Q: What does r2SCAN meta-GGA give for delta-TiH2 [Fm-3m]?
A: The cell parameter a is 4.405 Å, the density ρ is 3.877 g/cc, the average nearest-neighbor distance is 1.907 Å, the minimum first-shell distance around H is 1.907 Å and the longest center-to-vertex distance in the H coordination polyhedron is 1.907 Å.
Experimentally, it has a = 4.44 Å (fcc, made by self-propagating combustion synthesis, X-ray diffraction) and a density of 3.752 g/cm³ (fcc).

Task: estimate the DFT (PBEsol) result for YRu2Si2 [I4/mmm, tetragonal].
Answer: bulk resistivity at room temperature 15 μΩ cm

Task: estimate the PET-OMat-S (machine-learned potential) result for cubic Mg2Si (uniaxial strain ε = +1.2% along [111]).
Answer: strain energy 1.027 meV/atom and σ (uniaxial, tension positive) 1.261 GPa

Task: estimate the GW (G0W0@PBE) result for cubic BAs (ε_biax = -0.8% in the (111) plane).
Answer: calculated band gap 1.7 eV
In experiments on unstrained BAs (cubic (zinc blende), F-43m), the band gap is 1.82 eV (single crystal, 300 K, UV-visible absorption).

Q: What does PET-MAD-S 1.6 (machine-learned potential) give for AlMo3 [P4/mmm, tetragonal]?
A: The bulk modulus B is 194 GPa.

Q: What does DFT-LDA give for Li2RhAl [F-43m] (on the lattice of Li2AgAl)?
A: The lowest Γ-point phonon frequency excluding acoustic modes (imaginary reported as negative) is 173.2 cm⁻¹.

Task: estimate the DFT (PBEsol) result for NbNi3 [I4/mmm] (on the lattice of NbGa3).
Answer: density of states within about 0.2 eV of the Fermi energy 0.652 states/eV per atom, average Fermi velocity 3.104 10⁵ m/s and max. atomic spin moment ms 0.000 μ_B

Task: estimate the MS2 result for AlAs (ε_biax = -2% in the (111) plane).
Answer: CBM effective mass 0.32 mₑ
As measured, unstrained AlAs (F-43m) has an electron mass of 0.71 m_e (low temperature).

Q: What does DFT (PBEsol) give for BaSr3Cl8 [Pm-3m, cubic]?
A: The density ρ is 3.316 g/cc, the average nearest-neighbor distance is 3.017 Å, the cell parameter a is 6.996 Å, the average distance from Sr to its 8 nearest neighbors is 3.010 Å and the average distance from Ba to its 8 nearest neighbors is 3.088 Å.

Q: What does DFT (PBE) give for Ti2Ag [I4/mmm, tetragonal]?
A: The density of states within about 0.2 eV of the Fermi energy is 0.713 states/eV per atom and the average Fermi velocity is 3.317 10⁵ m/s.

Q: What does DFT (PBEsol) give for Ta2VN3 [P-6m2, hexagonal]?
A: The bulk modulus B is 354 GPa.

Task: estimate the DFT (PBEsol) result for CdZn2S3 [P3m1].
Answer: lowest Γ-point phonon frequency excluding acoustic modes (imaginary reported as negative) 43.19 cm⁻¹, lattice thermal conductivity at room temperature, averaged over x, y and z 10.51 W/(m K), κL (⊥ c, 300 K) 11.03 W/(m K), c-axis lattice thermal conductivity at room temperature 9.483 W/(m K) and Tr(κL)/3 at room temperature with zero isotopic mass variance 11.12 W/(m K)

Q: What does r2SCAN meta-GGA give for IrCuAl2 [P4/mmm]?
A: The mean atomic volume is 13 Å3/atom.

Q: What does PET-MAD-S 1.6 (machine-learned potential) give for BeZnSeTe [R3m] (-3% biaxial strain in the (0001) plane)?
A: The mean atomic volume is 22 Å3/atom.

Task: estimate the vdW-DF2 result for Pb2MoWO8 [I-4] (remark: doubtful).
Answer: orientationally averaged effective hole mass (harmonic average) 1.732 mₑ

Q: What does DFT (PBEsol) give for InAl3P4 [P-4m2, tetragonal]?
A: The mean atomic volume is 22 Å3/atom.